DFT results

C12As4N12BrF31 [P1], (011) surface by r2SCAN+rVV10 → specific surface energy 0.09 J/m²
CsPt4CdB2 [I-42m], face: (0 0 1) by DFT (r2SCAN) (remark: with most of the surface rearranged) → area fraction of {001} facets in the Wulff shape 36 %
rhombohedral Ba4Zn4Ge19 (10-10) [R3c] by DFT (r2SCAN) (remark: may be polar) → specific surface energy 0.78 J/m²
cubic Mg6GeSe8 [Fm-3m] by r2SCAN+rVV10 → calculated density 4.41 g/cm³, energy above the convex hull of competing phases 49 meV atom⁻¹, cohesive energy 3.64 eV/atom
monoclinic MnFe3Ga (11-1) [P2_1/m] by DFT (r2SCAN) → workfunction 3.82 eV
trigonal NiPd6Bi4Te4 [P3m1] by DFT (r2SCAN) (remark: the magnetic order is undecided) → magnetic moment 0.00 μ_B/atom
rhombohedral Ni4MnGe3O12 (0001) [R-3] by r2SCAN+U → IP 5.76 eV
tetragonal BaLaThSc2Si2S [P4/nmm] by DFT (r2SCAN) → volume 27.0 Å^3/atom
monoclinic InAl2As3 [Cc] by G0W0 with the Wannier-Mott model (from r2SCAN) (remark: with the binding by the Wannier-Mott model) → calculated optical gap E_opt from G_0W_0 plus the Bethe-Salpeter equation 2.24 eV
orthorhombic Sr3BeO4 [Pbcm] by r2SCAN+rVV10 → volume 14.5 Å^3/atom
hexagonal Be3Nb2N4 [P6_3/mmc] by DFT (r2SCAN) → formation energy per atom -1.17 eV/atom
rhombohedral CaZrO3 (11-20) [R3c] by DFT (r2SCAN) → specific surface energy 1.37 J/m²
orthorhombic BaPt3O6 [Cmmm] by DFT (r2SCAN) → formation energy per atom -1.06 eV/atom
cubic YScCu2 (211) [Fm-3m] by DFT (r2SCAN) → workfunction 3.26 eV
Pb2HfO6 [Pbcn] by hybrid DFT (HSE06) → calculated electronic band gap 2.19 eV
rhombohedral CaZrN2 [R-3m] by DFT (r2SCAN) → magnetic moment 0.00 μ_B/atom
rhombohedral Pt2Ti13N12 [R-3m] by DFT (r2SCAN) → magnetic moment 0.00 μ_B/atom
trigonal LiCrTe2 [P-3m1] by DFT (r2SCAN) → largest atomic magnetic moment 3.21 μB, saturation magnetization 0.00 T, FM stabilisation energy against the most favourable competing order -3 meV per magnetic atom [measured: ordered moment = 2.36 μB (for Cr, 4 K, neutron powder diffraction)]
monoclinic Fe2Pd5 (201) [C2/c] by DFT (r2SCAN) → workfunction 4.78 eV
monoclinic Gd2CrO6 [C2/c] by DFT (r2SCAN) → calculated electronic band gap 1.25 eV
rhombohedral LaY2Pt9 (10-11) [R-3m] by DFT (r2SCAN) → workfunction 3.34 eV
TlMgF3 [P63/mmc] by r2SCAN+rVV10 → magnetic moment 0.00 μ_B/atom
monoclinic LaNi2Ir3 [Cm] by DFT (r2SCAN) (remark: the magnetic order is undecided) → magnetic moment 0.18 μ_B/atom
tetragonal ZnCrO4 [I-4], P-for-Cr substitution by r2SCAN+rVV10, against HSE06's band edges → acceptor charge transition level referenced to the VBM 2.22 eV, depth of the defect's deepest level from the nearer band edge 1.45 eV, defect capture barrier Eb (classical) 0.09 eV
tetragonal BaCu2O2 [I4_1/amd] by r2SCAN, with faces that a learned potential relaxed and DFT didn't → formation energy of a 5 nm nanoparticle from MLIP-relaxed slabs (no DFT relaxation) -1.381 eV/atom
monoclinic ordered In0.5Al0.5Se0.5S0.5 [C2/c] by DFT (r2SCAN) → calculated density 3.83 g/cm³, energy above the convex hull of competing phases 58 meV atom⁻¹, cohesive energy 3.74 eV/atom
orthorhombic HgGa2O4 [Pnma] by DFT (r2SCAN) → magnetic moment 0.00 μ_B/atom
cubic Li2MgTi3O8 [P2_13] by DFT (r2SCAN) → elongation of the crystal's equilibrium form 1, flatness of the equilibrium crystal habit 1, surface area fraction of the dominant form on the equilibrium crystal shape 61 %, ⟨γ⟩_Wulff 1.01 J/m², energy of formation of a 5 nm nanocrystal -3.014 eV/atom, sphericity (Wulff construction) 0.91
rhombohedral CdAlSbS [R3m] by HSE06+D3 → calculated electronic band gap 1.10 eV
rhombohedral K3B6O10Br (11-20) [R3m] by DFT (r2SCAN) → specific surface energy 1.08 J/m²
CsIr3O6 [P63/mcm], no spin by DFT (r2SCAN) → calculated density 7.47 g/cm³, cohesive energy 4.86 eV/atom, density of states at the Fermi level 0.85 per eV per atom
hexagonal CsNdSe2 [P6_3/mmc] by r2SCAN+rVV10 → volume 34.1 Å^3/atom